Computed values

| compound | space group | system | theory | cell volume per atom [Å^3/atom] | lab value |
|---|---|---|---|---|---|
| NbVTc2 | Fm-3m | - | DFT (r2SCAN) | 14.8 | - |
| LTO La2CuO4 | - | - | r²SCAN+U | 13.7 | volume 13.63 Å³/atom (diffraction) |
| rock-salt SnP | - | - | DFT (PBEsol) | 20.9 | - |
| CaLa2CeN4 | C2/m, #12 | - | DFT (r2SCAN) | 17.2 | - |
| NaFeS2 | Pna2_1, #33 | - | DFT (r2SCAN) | 23.0 | NaFeS2 (I222): volume 22.84 Å³/atom (diffraction) |
| Sn5GeSi2 | I-4 | - | DFT (r2SCAN) | 29.5 | - |
| NaH | P6_3/mmc, #194 | - | DFT (r2SCAN) | 13.9 | NaH (Fm-3m): volume 14.53 Å³/atom (diffraction) |
| Pb3GeTe3S | R3m, #160 | - | r²SCAN+rVV10 | 32.1 | - |
| Hg5Te4Se | R3m | - | r²SCAN+rVV10 | 33.6 | - |
| Cs2Cu2SnSe4 | Ibam, #72 | - | hybrid DFT (HSE06) | 29.6 | - |
| chalcopyrite BeGeN2 | - | - | r²SCAN+rVV10 | 9.2 | - |
| CuGaTiO4 | C2/m, #12 | non-spin-polarized | r²SCAN+U | 11.1 | - |
| thiospinel CuTi2S4 | - | - | DFT (r2SCAN) | 17.8 | volume 17.89 Å³/atom (293 K, diffraction) |
| SO2Cl2 | Fdd2, #43 | - | optB86b-vdW | 21.4 | - |
| Ge2As2S7 | Pc, #7 | - | DFT (r2SCAN) | 30.2 | - |
| MoB4 | P6_3/mmc, #194 | - | DFT (r2SCAN) | 8.2 | - |
| HfN2 | Pa-3, #205 | - | DFT (r2SCAN) | 11.1 | - |
| BiRuTe | P2_1/c, #14 | - | rev-vdW-DF2 | 23.7 | - |
| Ga2TeSe | R3m | - | vdW-DF3-opt2 | 27.7 | - |
| NaLaSn3Te5 | R3m, #160 | - | HSE06+D3 | 31.4 | - |
| BiSiTe3 | R-3, #148 | - | r²SCAN+rVV10 | 33.6 | - |
| Li2Ge2O5 | Imm2, #44 | - | DFT (r2SCAN) | 11.7 | - |
| Ag2GaAl2 | R-3m, #166 | - | DFT (r2SCAN) | 16.6 | - |
| RhBe8Ga | R-3m, #166 | - | DFT (r2SCAN) | 9.3 | - |
| Ac2HPO2 | Imm2, #44 | - | r²SCAN+D4 | 19.0 | - |
| Al2TeSe4 | I4/m, #87 | - | r²SCAN+rVV10 | 25.9 | - |
| Nb2Si3As | P4/nmm, #129 | - | DFT (r2SCAN) | 15.9 | - |
| SnWMo2O8 | C2/m, #12 | - | DFT (r2SCAN) | 11.3 | - |
| KVCl6 | R-3, #148 | - | r²SCAN+rVV10 | 24.1 | - |
| MgTe5 | C2, #5 | - | r²SCAN+rVV10 | 32.5 | - |
| Tl4Zr3Te8 | P4_132, #213 | - | r²SCAN+rVV10 | 34.0 | - |
| Tl2Si2O5 | Fm-3m, #225 | - | hybrid DFT (HSE06) | 21.3 | - |